Computed values

## B1 RbCl
PET-OMAD-S (machine-learned potential) results
arithmetic mean of the Voigt and Reuss shear moduli: 8.41 GPa
Hill-averaged Young's modulus: 21.54 GPa
C11: 37.85 GPa
C12: 5.57 GPa
C44: 5.27 GPa
VRH Poisson's ratio: 0.280
observed: shear modulus 7.63 GPa, Young's modulus 21 GPa (cubic, polycrystal, 293 K), C11 36.589 GPa (NaCl type, single crystal, 298 K), C12 6.15 GPa (NaCl structure, single crystal, 298 K, adiabatic, ultrasonic), C44 4.68 GPa, Poisson's ratio 0.296 (rock salt, 300 K, Hill average of single-crystal elastic constants, resonance)

## Ga4Al3Sb4As3 (space group R3m, No. 160)
MACE-MPA-0 (machine-learned potential) results
arithmetic mean of the Voigt and Reuss shear moduli: 26.33 GPa
Hill-averaged Young's modulus: 68.16 GPa
C11: 95.90 GPa
C12: 36.22 GPa
C13: 31.06 GPa
C33: 108.9 GPa

## CrMo (space group Fd-3m, No. 227)
r2SCAN results
arithmetic mean of the Voigt and Reuss shear moduli: 123.0 GPa
Hill-averaged Young's modulus: 319.9 GPa
C11: 496.6 GPa
C12: 153.0 GPa
C44: 98.07 GPa
VRH Poisson's ratio: 0.301

## Hg4Te3Se (space group Pm, No. 6)
rVV10 results
arithmetic mean of the Voigt and Reuss shear moduli: 8.03 GPa
Hill-averaged Young's modulus: 21.62 GPa
maximum zone-centre vibrational frequency of the computational cell: 153.6 1/cm
mixing energy relative to HgSe and HgTe in the Pnma structure: 4.728 meV/atom
VRH Poisson's ratio: 0.345

## Ag4Ge2S2Te3Se (space group P1, No. 1)
PET-OMat-S (machine-learned potential) results
arithmetic mean of the Voigt and Reuss shear moduli: 11.88 GPa
Hill-averaged Young's modulus: 32.48 GPa
VRH Poisson's ratio: 0.366
polycrystalline longitudinal sound velocity: 3.203 km s⁻¹
transverse sound velocity vt of the polycrystalline aggregate: 1.471 km s⁻¹
Debye temperature derived from elastic moduli: 162.9 K

## AgCuSi (space group P-6m2, No. 187)
SevenNet-0 (machine-learned potential) results
remark: doubtful: it relaxed to a cell whose proportions differ from the given one's by over 8%
arithmetic mean of the Voigt and Reuss shear moduli: 17.43 GPa
Hill-averaged Young's modulus: 49.53 GPa
C11: 174.0 GPa
C12: 128.3 GPa
C13: 88.94 GPa
C33: 91.11 GPa

## Ni2PdInSn2 (space group Imma)
PET-OMat-S (machine-learned potential) results
arithmetic mean of the Voigt and Reuss shear moduli: 40.62 GPa
Hill-averaged Young's modulus: 108.2 GPa
maximum zone-centre vibrational frequency of the computational cell: 235.3 1/cm
mixing energy relative to Ni3InSn2 and Pd3InSn2 in the P6/mmm structure: 25.31 meV/atom
VRH Poisson's ratio: 0.333
polycrystalline longitudinal sound velocity: 4.361 km s⁻¹

## K2SnMg2Te4 (space group C2/m)
PET-OMat-S (machine-learned potential) results
arithmetic mean of the Voigt and Reuss shear moduli: 9.50 GPa
Hill-averaged Young's modulus: 24.26 GPa
VRH Poisson's ratio: 0.277
polycrystalline longitudinal sound velocity: 2.813 km s⁻¹
transverse sound velocity vt of the polycrystalline aggregate: 1.561 km s⁻¹
Debye temperature derived from elastic moduli: 157.1 K

## MnCoNi10 (space group C2/m, No. 12)
MEAM (force field) results
arithmetic mean of the Voigt and Reuss shear moduli: 85.27 GPa
Hill-averaged Young's modulus: 222.1 GPa
maximum zone-centre vibrational frequency of the computational cell: 320.1 1/cm
mixing energy relative to MnNi5 and CoNi5 in the Cmmm structure: 0.960 meV/atom
VRH Poisson's ratio: 0.302
polycrystalline longitudinal sound velocity: 5.858 km s⁻¹

## YScIn2N4 (space group R-3m, No. 166)
PET-OMat-S+D3(BJ) (machine-learned potential) results
arithmetic mean of the Voigt and Reuss shear moduli: 91.92 GPa
Hill-averaged Young's modulus: 234.2 GPa
C11: 329.3 GPa
C12: 107.8 GPa
C13: 93.44 GPa
C33: 306.3 GPa

## Zr2NiSi2 (space group P4/mbm, No. 127)
PET-OMat-S (machine-learned potential) results
arithmetic mean of the Voigt and Reuss shear moduli: 77.03 GPa
Hill-averaged Young's modulus: 195.8 GPa
C11: 203.6 GPa
C12: 84.60 GPa
C13: 126.5 GPa
C33: 215.3 GPa

## Cd3Hg2S3Se2 (space group R3m)
Stillinger-Weber (force field) results
arithmetic mean of the Voigt and Reuss shear moduli: 30.55 GPa
Hill-averaged Young's modulus: 78.00 GPa
C11: 101.2 GPa
C12: 36.65 GPa
C13: 35.08 GPa
C33: 107.1 GPa

## Ag4CaSb2 (space group R-3m, No. 166)
PET-OMAD-S (machine-learned potential) results
arithmetic mean of the Voigt and Reuss shear moduli: 16.46 GPa
Hill-averaged Young's modulus: 45.34 GPa
C11: 122.0 GPa
C12: 58.80 GPa
C13: 32.86 GPa
C33: 80.80 GPa

## K4Li4SeSTe2 (space group I4mm, No. 107)
PET-OMAD-S (machine-learned potential) results
arithmetic mean of the Voigt and Reuss shear moduli: 13.85 GPa
Hill-averaged Young's modulus: 34.45 GPa
maximum zone-centre vibrational frequency of the computational cell: 383.4 1/cm
mixing energy relative to K2Li2SeTe and K2Li2STe in the P4mm structure: -0.115 meV/atom
VRH Poisson's ratio: 0.243
polycrystalline longitudinal sound velocity: 3.712 km s⁻¹

## Y4Au3Li (space group P4/mmm, No. 123)
PET-MAD-S 1.6 (machine-learned potential) results
arithmetic mean of the Voigt and Reuss shear moduli: 27.27 GPa
Hill-averaged Young's modulus: 71.61 GPa
C11: 108.3 GPa
C12: 51.02 GPa
C13: 43.02 GPa
C33: 88.33 GPa

## NaMgAsO4 (space group I-4, No. 82)
MACE-MPA-0 (machine-learned potential) results
arithmetic mean of the Voigt and Reuss shear moduli: 20.56 GPa
Hill-averaged Young's modulus: 53.44 GPa
C11: 76.26 GPa
C12: 27.52 GPa
C13: 35.35 GPa
C33: 53.88 GPa

## SrMg2N2 (space group P-3m1, No. 164)
PBEsol results
arithmetic mean of the Voigt and Reuss shear moduli: 74.77 GPa
Hill-averaged Young's modulus: 179.6 GPa
C11: 196.5 GPa
C12: 53.28 GPa
C13: 53.44 GPa

## Cs2RbSbF6 (space group R3, No. 146)
PBEsol results
arithmetic mean of the Voigt and Reuss shear moduli: 7.38 GPa
Hill-averaged Young's modulus: 19.92 GPa
C11: 38.78 GPa
C12: 24.41 GPa
C13: 14.05 GPa
C33: 25.58 GPa

## MgSn2HgTe4 (space group P2/m, No. 10)
PET-OMAD-S (machine-learned potential) results
arithmetic mean of the Voigt and Reuss shear moduli: 18.19 GPa
Hill-averaged Young's modulus: 48.44 GPa
VRH Poisson's ratio: 0.332
polycrystalline longitudinal sound velocity: 3.199 km s⁻¹
transverse sound velocity vt of the polycrystalline aggregate: 1.606 km s⁻¹
Debye temperature derived from elastic moduli: 175.3 K

## W4TeSe7 (space group Cm, No. 8)
rVV10 results
arithmetic mean of the Voigt and Reuss shear moduli: 32.79 GPa
Hill-averaged Young's modulus: 80.51 GPa
maximum zone-centre vibrational frequency of the computational cell: 286.0 1/cm
mixing energy relative to WSe2 and WTe2 in the P63/mmc structure: 9.185 meV/atom
VRH Poisson's ratio: 0.228
mh* (harmonic average over directions): 0.961 m₀

## IrBiTe (space group P213)
PET-OMAD-S (machine-learned potential) results
arithmetic mean of the Voigt and Reuss shear moduli: 64.54 GPa
Hill-averaged Young's modulus: 163.0 GPa
C11: 215.0 GPa
C12: 64.54 GPa
C44: 58.26 GPa
VRH Poisson's ratio: 0.263

## Rb2SnCd2Te4 (space group C2/m, No. 12)
PET-OMAD-S (machine-learned potential) results
arithmetic mean of the Voigt and Reuss shear moduli: 11.25 GPa
Hill-averaged Young's modulus: 28.43 GPa
VRH Poisson's ratio: 0.263
polycrystalline longitudinal sound velocity: 2.551 km s⁻¹
transverse sound velocity vt of the polycrystalline aggregate: 1.446 km s⁻¹
Debye temperature derived from elastic moduli: 146.2 K

## ScNbP2 (space group R3m)
MACE-MPA-0 (machine-learned potential) results
arithmetic mean of the Voigt and Reuss shear moduli: 75.57 GPa
Hill-averaged Young's modulus: 182.6 GPa
C11: 182.9 GPa
C12: 28.36 GPa
C13: 79.97 GPa
C33: 220.7 GPa

## Sr2AsPS6 (space group R3, No. 146)
MACE-MPA-0+D3(BJ) (machine-learned potential) results
arithmetic mean of the Voigt and Reuss shear moduli: 5.65 GPa
Hill-averaged Young's modulus: 15.92 GPa
C11: 64.66 GPa
C12: 43.41 GPa
C13: 15.08 GPa
C33: 27.24 GPa